With PET-MAD-S 1.6 (machine-learned potential), we obtain for HfSnPb (C2/m) (2/2 SL) a V/N of 23.9 A^3/atom.

With MACE-MPA-0 (machine-learned potential), we obtain for post-perovskite MgGeO3 (Cmcm) a V/N of 9.4 A^3/atom. When MgGeO3 (C2/c) is measured, the volume is 10.88 Å³/atom (293 K, diffraction).

Calculations on RbZnAs (P6_3/mmc) with optB88-vdW yield a V/N of 29.1 A^3/atom.

Calculations on Li2Nb2FeRuPb2 (P-4m2) (1 + 1 superlattice) with SevenNet-0+D3(BJ) (machine-learned potential) yield a V/N of 15.4 A^3/atom.

Calculations on La2PdPtGe4 (C2/m) (2 + 2 superlattice) with r²SCAN yield a V/N of 21.1 A^3/atom.

With GGA-PBEsol, we obtain for Pb2Sb2O4ICl (Amm2) a V/N of 20.1 A^3/atom.

Calculations on ordered NbMo2.5W2.5 (P2/c) (2/2 SL) with GGA-PBEsol yield a V/N of 15.8 A^3/atom.

With HSE, we obtain for Ti2C (P-3m1) a V/N of 13.1 A^3/atom.

With HSE, we obtain for Ti2AgAu (Pmm2) (3/3 SL) a V/N of 17.1 A^3/atom.

Calculations on Ta2MoWN2 (P2_1/m) (2/2 SL) with PET-OMat-S (machine-learned potential) yield a V/N of 12.6 A^3/atom.

Calculations on Ti2PdIrSiGe (Pm) (1/1 SL) with r²SCAN yield a V/N of 15.0 A^3/atom.

With r²SCAN, we obtain for Fe3Al (triiron aluminide) (Pm-3n) a V/N of 12.4 A^3/atom.

Calculations on CrHfN2 (I4_1/amd) with DFT-LDA yield a V/N of 9.9 A^3/atom.

With r2SCAN+rVV10, we obtain for CsTlPdSe2 (Imm2) a V/N of 29.6 A^3/atom.

Calculations on BaAg2Pd (Cmcm) with PET-OMAD-S (machine-learned potential) yield a V/N of 24.1 A^3/atom.

Calculations on Ga4TeSeS2 (P3m1) (3/3 SL) with r2SCAN+D3(BJ) yield a V/N of 24.4 A^3/atom.

Calculations on TiSnS4 (P222_1) (2/2 SL) with r²SCAN yield a V/N of 26.9 A^3/atom.

Calculations on Cs2CAs2 (C2/m) with r2SCAN+D3(BJ) yield a V/N of 39.4 A^3/atom.

With GGA-PBEsol, we obtain for ZrRu2SiGe (P4/mmm) (1/1 SL) a V/N of 15.8 A^3/atom.

Calculations on PdPt2NiSiGe (P3m1) (2/2 SL) with GGA-PBEsol yield a V/N of 14.4 A^3/atom.

Calculations on Zr2Ti2TeSSe6 (Pm) (2/2 SL) with rev-vdW-DF2 yield a V/N of 24.3 A^3/atom.

With vdW-DF2, we obtain for FrCsPtH2 (I4mm) (1/1 SL) a V/N of 29.5 A^3/atom.

Calculations on ordered PdAl0.5Ga0.5 (P4/mmm) (3/3 SL) with r²SCAN yield a V/N of 14.4 A^3/atom.

Calculations on rutile tungsten dioxide (P4_2/mnm) with GGA-PBEsol yield a V/N of 11.0 A^3/atom. Experimentally, WO2 (P21/c) has a volume of 11.09 Å³/atom (diffraction).

Calculations on Ti4Ni3Pt3 (C2/m) (2/2 SL) with GGA-PBEsol yield a V/N of 14.0 A^3/atom.

Calculations on KRbEu2O4 (P2/m) (1/1 SL) with r²SCAN yield a V/N of 17.5 A^3/atom.

With WC, we obtain for AuAlSn (P4_2/mmc) (1/1 SL) a V/N of 22.0 A^3/atom.

With MACE-MPA-0 (machine-learned potential), we obtain for LiIr2Sn2 (Pmmn) a V/N of 18.4 A^3/atom.

Calculations on 2H-silicon carbide (P6_3mc) with GFN1-xTB (tight binding) yield a V/N of 11.3 A^3/atom. Experimentally, SiC (P63mc) has a volume of 10.34 Å³/atom (diffraction).

With r²SCAN, we obtain for Hf4InGaC2 (R-3m) (2/2 SL) a V/N of 16.9 A^3/atom.

Calculations on Sc2AsS (R-3m) with HSE yield a V/N of 19.0 A^3/atom.

Calculations on Sc2ZrO (P6_3/mmc) with SevenNet-l3i5 (machine-learned potential) (remark: doubtful: it relaxed to a cell whose proportions differ from the given one's by over 8%) yield a V/N of 16.0 A^3/atom.